r2SCAN gives Y2MnS4 (space group Fd-3m) a K0 of 67 GPa.
r2SCAN predicts that ZrCuSiAs-type LaZnAsO has a linear pressure coefficient of Eg of -16.7 meV/GPa, a computed V(dE_g/dV) of 1.22 eV, a computed volume deformation potential of the minimum direct band gap of 1.22 eV and a K of 73.2 GPa.
r2SCAN+rVV10 predicts that ZnAl2I8 (space group C2/m) has an atomic volume of 38.5 Å³/atom.
r2SCAN gives La2Au5Zn5 (space group Pmmm) a mean Bader basin volume V_Bader of La of 22.4 Å^3, a mean Bader basin volume V_Bader of Au of 22.2 Å^3 and a mean Bader basin volume V_Bader of Zn of 15.6 Å^3.
HSE06 gives Tb5As2O10Cl (space group C2/m) (remark: 4f levels left out) a computed VBM–CBM gap of 4.38 eV.
r2SCAN predicts that SrGa2(SeO3)4 (space group P-1) has an effective mass of electrons of 3.00 mₑ.
r2SCAN gives CsAu3Ga2 (space group Pnma) an ε″ (interband, 3 eV) of 9.5 and an ε″ (interband, 5 eV) of 4.5.
Measurements on Ni3(PO4)2 (P21/c) find a band gap of 4.74 eV (powder, diffuse reflectance). HSE06 gives nickel orthophosphate (space group Cmce) a computed minimum direct energy gap of 5.08 eV.
r2SCAN predicts that Y2TiPd3Ga4 (space group P-4m2) has a mean Bader basin volume V_Bader of Y of 16.2 Å^3, a mean Bader basin volume V_Bader of Ti of 12.2 Å^3, a mean Bader basin volume V_Bader of Pd of 23.1 Å^3 and a mean Bader basin volume V_Bader of Ga of 18.0 Å^3.
r2SCAN gives CeThN2Te (space group I4mm) an electric field gradient Vzz at Ce of 17.3 ×10²¹ V/m², a ηQ(Ce) of 0.00, an electric field gradient Vzz at Th of 29.3 ×10²¹ V/m², a ηQ(Th) of 0.00, a modulus of the thorium nuclear quadrupole coupling e²Qq/h of 2207 MHz and a highest nuclear quadrupole resonance frequency of thorium of 662 MHz.
r2SCAN gives Ni9AlSi2 (space group P4/mmm) a Js of 0.13 T and a P(EF) of -75 %.
r2SCAN gives V6AlGe (space group Pm-3) a R at λ = 450 nm of 58 %, a R at λ = 550 nm of 60 %, a R at λ = 633 nm of 62 % and a R at λ = 650 nm of 62 %.
r2SCAN shifted to the HSE06 gap gives PbYAgF6 (space group P-31c) a direct-transition absorption onset at α = 1 × 10⁴ cm⁻¹ of 5.62 eV, a computed offset of the absorption onset above the band gap of 0.50 eV, a direct-transition absorption onset at α = 10 × 10⁴ cm⁻¹ of 6.74 eV, a direct optical absorption coefficient α at λ = 589 nm of 0.00 per μm and a maximum theoretical PV efficiency for a 0.5-micrometer-thick absorber (direct absorption only) of 0.0 %.
r2SCAN gives BaMg2Au2Ga2 (space group R-3m) an electronic density of states at the Fermi level N(EF) of 0.58 per eV per atom.
r2SCAN+rVV10 shifted to the HSE06 gap predicts that Cu2ZrBr6 (space group R-3) has a n⊥c (λ = 589 nm) of 2.54 and a refractive index nc at 589 nm of 2.21.
r2SCAN predicts that CaAu7In2Si2 (space group C2/m) has an electric field gradient Vzz at Ca of -0.96 ×10²¹ V/m², a ηQ(Ca) of 0.11, a modulus of the calcium nuclear quadrupole coupling e²Qq/h of 0.943 MHz, a highest nuclear quadrupole resonance frequency of calcium of 0.202 MHz, an electric field gradient Vzz at In of -17.6 ×10²¹ V/m² and a ηQ(In) of 0.16.